DFT results

## Ga2AlP2Bi (Imm2)
MACE-MPA-0 (machine-learned potential) results
bulk elastic modulus: 64 GPa

## RhCu (P4mm)
r²SCAN results
crystal density: 10.86 g/cm³
average nearest-neighbor distance ⟨d_NN⟩: 2.574 Å
lattice parameter a: 2.674 Å
cell parameter along the c axis: 10.68 Å
mean bond length between the Rh site and its 12 nearest neighbours: 2.638 Å

## KRb2TlCl6 (R-3)
HSE results
electron effective mass m*: 0.83 m₀

## InB3Sb2As2 (Amm2), -3% biaxial strain in the (001) plane
TM results
remark: doubtful: it relaxed to a cell whose proportions differ from the given one's by over 8%
electronic density of states near the Fermi level (within about 0.2 eV): 0.188 states/eV per atom
strain energy E_s: 16.11 meV/atom
average in-plane stress (tensile positive): -4.973 GPa

## CuSiO3 (Pmma), +1% biaxial strain in the (001) plane, other dimensions held
PBEsol+SOC results
remark: not the ground state
net magnetic moment μ: 0.20 Bohr magnetons per atom

## V2Sn (I4/mmm)
DFT-LDA results
mean atomic volume: 14.9 Å³ per atom

## InGa2Al3As6 (P3m1)
GGA-PBEsol results
E_f: -0.33 eV/atom

## KAs3 (I4/mcm)
HSE results
remark: doubtful: it includes the strain energy of another functional's geometry
E_f: 0.23 eV/atom

## MgCd2Zn3Se6 (Pmm2)
GGA-PBEsol results
minimum optical phonon frequency ω_min at the Γ point (imaginary modes negative): 33.11 cm⁻¹

## Fe7NiN2 (I4/mmm)
r²SCAN results
remark: doubtful: two programs disagree under PBEsol
mean atomic volume: 10.8 Å³ per atom

## NiZnTe (P4/nmm)
HSE results
mean atomic volume: 17.3 Å³ per atom

## IrPt7 (Fm-3m)
HSE results
electronic density of states near the Fermi level (within about 0.2 eV): 1.200 states/eV per atom

## AlGeO3 (P-31m)
PET-MAD-S 1.6 (machine-learned potential) results
remark: without LO-TO splitting
highest phonon wavenumber at q = 0 (without LO–TO splitting): 791 cm⁻¹

## Ti2VCu (P42/mmc)
r²SCAN results
calculated energy band gap: 0.00 eV

## CaSnSe2 (P4/mmm)
r²SCAN results
lattice parameter a: 4.232 Å
cell parameter along the c axis: 5.979 Å
crystal density: 4.911 g/cm³
average nearest-neighbor distance ⟨d_NN⟩: 2.990 Å

## SrO (P63/mmc)
r²SCAN results
mean atomic volume: 17.0 Å³ per atom
experiment: SrO (Fm-3m): volume = 14.99 Å³/atom (diffraction)